Computed values

DFT (r2SCAN) gives NaAgAs2S4 (C2) an ε_∞ of 9.12, a lowest zone-centre optical mode frequency of -11 cm-1 and a top of the phonon spectrum at Γ with the LO–TO correction applied of 381 cm-1.
DFT (r2SCAN) gives TaO(PO4) (P4/n) an ε_∞ of 3.72, a lowest zone-centre optical mode frequency of 45 cm-1, a top of the phonon spectrum at Γ with the LO–TO correction applied of 1238 cm-1 and a mean wavenumber of the polar vibrational modes of 300 cm-1.
DFT (r2SCAN) gives β-BaZr(PO4)2 an ε_∞ of 2.94.
DFT (r2SCAN) predicts that β-zirconium nitride iodide has an ε_∞ of 6.73.
DFT (LDA) predicts that Na5LuW4O16 (C2/m) has an ε_∞ of 3.11, a lowest zone-centre optical mode frequency of 51 cm-1 and a top of the phonon spectrum at Γ with the LO–TO correction applied of 998 cm-1.
DFT (r2SCAN) gives LiAsF6 (lithium hexafluoroarsenate) (Fm-3m) an ε_∞ of 1.86, a lowest zone-centre optical mode frequency of -43 cm-1 and a top of the phonon spectrum at Γ with the LO–TO correction applied of 747 cm-1.
DFT (r2SCAN) gives CsLi2AcF6 (Fm-3m) an ε_∞ of 2.65, a lowest zone-centre optical mode frequency of -154 cm-1 and a top of the phonon spectrum at Γ with the LO–TO correction applied of 492 cm-1.
DFT (r2SCAN) gives TlF (P4/nmm) an ε_∞ of 4.47.
DFT (r2SCAN) predicts that PdAsP (Cc) has an ε_∞ of 19.83.
DFT (r2SCAN) gives ThZnPN (P4/nmm) an ε_∞ of 10.48, a lowest zone-centre optical mode frequency of 50 cm-1, a top of the phonon spectrum at Γ with the LO–TO correction applied of 633 cm-1 and a mean wavenumber of the polar vibrational modes of 87 cm-1.
DFT (r2SCAN) gives LiAgBr2 (Pmn2_1) an ε_∞ of 3.26, a lowest zone-centre optical mode frequency of 19 cm-1, a top of the phonon spectrum at Γ with the LO–TO correction applied of 342 cm-1 and a mean wavenumber of the polar vibrational modes of 77 cm-1.
DFT (r2SCAN) gives RbBF4 (rubidium tetrafluoroborate) (I4_1/amd) an ε_∞ of 1.86, a lowest zone-centre optical mode frequency of 3 cm-1 and a top of the phonon spectrum at Γ with the LO–TO correction applied of 1153 cm-1.
DFT (r2SCAN) predicts that LaB3O6 (lanthanum metaborate) (C2/c) has an ε_∞ of 3.17.
DFT (r2SCAN) predicts that Ca2ScSbO6 (R3) has an ε_∞ of 3.85, a lowest zone-centre optical mode frequency of 114 cm-1, a top of the phonon spectrum at Γ with the LO–TO correction applied of 766 cm-1 and a mean wavenumber of the polar vibrational modes of 161 cm-1.
DFT (r2SCAN) gives Ti2O3(C2O4) (P2/m) an ε_∞ of 3.85.
DFT (r2SCAN) gives BaB2O4 (BBO) (C2) an ε_∞ of 2.70.
DFT (r2SCAN) predicts that Th(CN2)2 (I4/mmm) has an ε_∞ of 4.65, a lowest zone-centre optical mode frequency of 172 cm-1 and a top of the phonon spectrum at Γ with the LO–TO correction applied of 2251 cm-1.
hybrid DFT (HSE06) predicts that Li2SnF6 (P-31m) has an ε_∞ of 2.10, a lowest zone-centre optical mode frequency of 173 cm-1 and a top of the phonon spectrum at Γ with the LO–TO correction applied of 622 cm-1.
hybrid DFT (HSE06) gives CsSc(CO3)2 (R-3m) an ε_∞ of 2.63, a lowest zone-centre optical mode frequency of -37 cm-1 and a top of the phonon spectrum at Γ with the LO–TO correction applied of 1621 cm-1.
DFT (r2SCAN) predicts that PbBeGeO4 (R3) has an ε_∞ of 3.68, a lowest zone-centre optical mode frequency of 26 cm-1, a top of the phonon spectrum at Γ with the LO–TO correction applied of 931 cm-1 and a mean wavenumber of the polar vibrational modes of 27 cm-1.
DFT (PBEsol) gives Pd2TiTe2 (P-4m2) an ε_∞ of 22.22, a lowest zone-centre optical mode frequency of 73 cm-1, a top of the phonon spectrum at Γ with the LO–TO correction applied of 253 cm-1, an average transverse effective charge of palladium of -1.94 e and a largest principal refractive index of 4.85.
hybrid DFT (HSE06) predicts that Li2Mg(CN2)2 (P-3m1) has an ε_∞ of 2.96, a lowest zone-centre optical mode frequency of 61 cm-1 and a top of the phonon spectrum at Γ with the LO–TO correction applied of 2291 cm-1.
DFT (r2SCAN) gives Ruddlesden-Popper strontium orthotitanate an ε_∞ of 4.55, a lowest zone-centre optical mode frequency of 117 cm-1 and a top of the phonon spectrum at Γ with the LO–TO correction applied of 727 cm-1. Experiment gives it an electronic permittivity of 4.5 (powder, infrared reflectivity fit).
DFT (PBEsol) predicts that InVO4 (indium vanadate) (I4_1/amd) has an ε_∞ of 4.88, a lowest zone-centre optical mode frequency of 31 cm-1, a top of the phonon spectrum at Γ with the LO–TO correction applied of 933 cm-1 and a width of the range with a negative dielectric constant within the 770–1250 cm⁻¹ window of 145 cm-1.
HSE06+D3 predicts that BaH2 (P63/mmc) has an ε_∞ of 4.10, a lowest zone-centre optical mode frequency of 67 cm-1 and a top of the phonon spectrum at Γ with the LO–TO correction applied of 1060 cm-1.
DFT (r2SCAN) gives LiReO4 (I41/a) an ε_∞ of 3.14, a minimum optical vibrational frequency of 67 cm-1, a top of the phonon spectrum at Γ with the LO–TO correction applied of 987 cm-1 and a vibrational frequency of lithium moving in phase with its own copies of 190 cm-1.
DFT (r2SCAN) predicts that Te3O7 (P-1) has an ε_∞ of 4.81.
DFT (PBEsol) predicts that NaTi2N3 (P-3m1) has an ε_∞ of 11.18, a lowest zone-centre optical mode frequency of 115 cm-1, a top of the phonon spectrum at Γ with the LO–TO correction applied of 685 cm-1 and a mean wavenumber of the polar vibrational modes of 223 cm-1.
DFT (r2SCAN) gives SrAs2O6 (P-31m) an ε_∞ of 3.27, a lowest zone-centre optical mode frequency of 128 cm-1 and a top of the phonon spectrum at Γ with the LO–TO correction applied of 776 cm-1.
DFT (r2SCAN) gives ErSCl (Pmmn) an ε_∞ of 4.21.
DFT (r2SCAN) predicts that V2MoO8 (Pmn2_1) has an ε_∞ of 5.30, a minimum optical vibrational frequency of -250 cm-1, a top of the phonon spectrum at Γ with the LO–TO correction applied of 1067 cm-1, a largest principal refractive index of 2.58 and a maximum principal value of the vanadium Born effective charge tensor of 10.78 e.
DFT (r2SCAN) predicts that ordered Na0.5Li0.5RaF3 (P4/mmm) has an ε_∞ of 2.48, a lowest zone-centre optical mode frequency of 48 cm-1, a top of the phonon spectrum at Γ with the LO–TO correction applied of 550 cm-1 and a mean wavenumber of the polar vibrational modes of 101 cm-1.